DFT results

Sr2Se3 (I41md), at 4 GPa; DFT-PBEsol; lowest optical-branch frequency at the BZ center (negative for an imaginary mode) 30.32 cm⁻¹
MgTiGa2 (P4/mmm), on the lattice of MgZrGa2; DFT-r2SCAN; intrinsic resistivity at 300 K 16 uOhm cm
chi-WCo3, -2% biaxial strain in the (0001) plane; DFT-HSE06; calculated bandgap 0.0 eV
RhSbS (P213); DFT-r2SCAN; crystal density 7.628 g cm⁻³; average distance from each atom to its closest neighbor 2.481 Å; a-axis lattice constant 6.069 Å; Rh-site bond length averaged over the 6 nearest neighbours 2.530 Å [lab value: density 7.79 g/cm³ (pyrite type, 298 K, ordered, X-ray density), a = 6.028 Å (X-ray diffraction)]
K4ZnSb2 (R-3m); DD-RSH-CAM; calculated E_g (direct) 2.011 eV
Ru5Ni (P4/mmm); optB88-vdW; density of states within about 0.2 eV of the Fermi energy 1.266 states/eV per atom
ordered Cd0.5Zn0.5Se (P-4m2); rMGGAC; calculated E_g (direct) 2.079 eV [lab value: Cd0.5Zn0.5Se (alloy, F-43m): band gap 2.1 eV (experimental value quoted from Adachi's 2009 compilation)]
TaRuRhGa (F-43m); MS0; density of states within about 0.2 eV of the Fermi energy 0.984 states/eV per atom; average band velocity magnitude at E_F 2.376 10⁵ m/s